Computed values

According to PBE+D3(BJ), TaNb3S4Se4 (space group P3m1) has a formation energy from the elements of -1.00 eV atom⁻¹.
According to PET-OMAD-S (machine-learned potential), ScZn3 (space group P6_3/mmc) has a volume of 15.7 Å3/atom.
According to GGA-PBEsol, the point defect Ga_Sn in SnGeSi8 (space group R3m) (1 of 4 replaced) (remark: doubtful: the moment doesn't fit the electron count, so bands are partly filled on this k-mesh) has a M_tot per cell of 0.555 μB and a largest single-site spin moment (m_max) of 0.035 μB.
According to GGA-PBEsol, Cd substituting for Al in V3Al (space group Pm-3n) (1 in 8) (remark: doubtful) has a M_tot per cell of 0.001 μB.
At the HSE06+D3(BJ) level, the point defect Se_As in a sheet of As (+2% in-plane biaxial strain, 1 in 32 substituted) shows a calculated energy separation between the highest filled and lowest empty states of 0.148 eV and a largest single-site spin moment (m_max) of 0.172 μB.
At the GGA-PBEsol level, the point defect Mg_Na (site 2 of 2) in Na2Cd3S4 (space group P-43m) (1 of 8 replaced) shows a unit-cell parameter a of 6.047 angstrom, a mean dopant–neighbour distance over the 4 closest atoms of 2.488 angstrom and a per-atom volume change ΔV/V0 of -0.272 %.
At the GGA-PBEsol level, Hg (space group Im-3m) shows a calculated band gap of 0.00 eV. Measurements on Hg (solid, R-3m) find a band gap of 0 eV (a metal, no gap).
At the GGA-PBE level, a (1 1 0) slab of W2Mo (space group Cmme) (3.8-Å-thick slab) shows a vacuum work function of 4.21 eV.
At the r²SCAN level, a (0 0 1) slab of beta-tin Si (16.5-Å-thick slab) (remark: doubtful: it includes the strain energy of another functional's geometry) shows a surface energy γ of 0.99 J m-2. When Si (Fd-3m) is measured, the surface energy is 1.23 J/m² ({111} implied).
According to r²SCAN, InGa3N4 (space group Cm) has a volume of 12.4 Å3/atom.
At the WC level, a (1 1 0) slab of rutile-type SiO2 (14.8-Å-thick slab) shows a calculated band gap of 3.85 eV. As measured, bulk SiO2 (P42/mnm) has an optical gap of 8.75 eV (single crystal, 290 K, optical absorption threshold).
According to DFT-LDA, a (0 1 0) slab of In2AlP2Sb (space group Imm2) (8.6-Å-thick slab) has a calculated band gap of 0.56 eV.
At the GGA-PBEsol level, InGaAl2Sb2As2 (space group Pm) shows a volume of 27.1 Å3/atom.
At the HSE level, a (0 0 1) slab of clinopyroxene MgGeO3 (space group C2/c) (10.2-Å-thick slab) shows a VBM depth below vacuum of 7.53 eV.
At the SevenNet-l3i5+D3(BJ) (machine-learned potential) level, the neutral point defect V_O (next to 1 Ti) in Hf2ZrTiO8 (space group Pm) (vs. pure elements, 24 atoms/cell) shows a ΔEf of 6.00 eV.
At the WC level, a neutral F vacancy (site 2 of 3) in InBF4 (space group Pnma) (24-atom cell, from the pure elements) shows a ΔEf of 6.10 eV.
At the GGA-PBE level, a (0001) slab of FeCo2 (space group P-3m1) (6.2-Å-thick slab) shows a surface energy γ of 2.17 J m-2.
According to GGA-PBEsol, BaMoS3 (space group P6_3/mmc) has a density of states within about 0.2 eV of the Fermi energy of 0.415 states/eV per atom, a near-EF spin polarization of 66.60 % and a largest single-site spin moment (m_max) of 0.846 μB.
According to r²SCAN+D3(BJ), a (0 1 0) slab of CaZrS3 (space group Pnma) (5.5-Å-thick slab) has a CBM depth below vacuum of 4.29 eV.
At the r²SCAN level, the neutral point defect V_Au in B2 ZnAu (space group Pm-3m) (calculated in a cell of 32 atoms) shows an average outward breathing displacement of the defect's nearest neighbours of -0.078 angstrom and a largest atomic shift in the host crystal of 0.078 angstrom.
At the GGA-PBE level, a (0 1 0) slab of B27 TiSi (5.5-Å-thick slab) shows a vacuum work function of 4.09 eV.
According to PET-OMat-S (machine-learned potential), Ga6Al5InAs3Sb9 (space group Cm) has a B0 of 48 GPa.
At the PBE+D3 level, a (10-10) film of AuCuSn2 (about 8 Å thick) shows a density of states within about 0.2 eV of the Fermi energy of 0.609 states/eV per atom.
At the GGA-PBE level, a (0 1 0) slab of beta-NaFeO2-type MgSiN2 (9.7-Å-thick slab) shows a VBM depth below vacuum of 5.48 eV.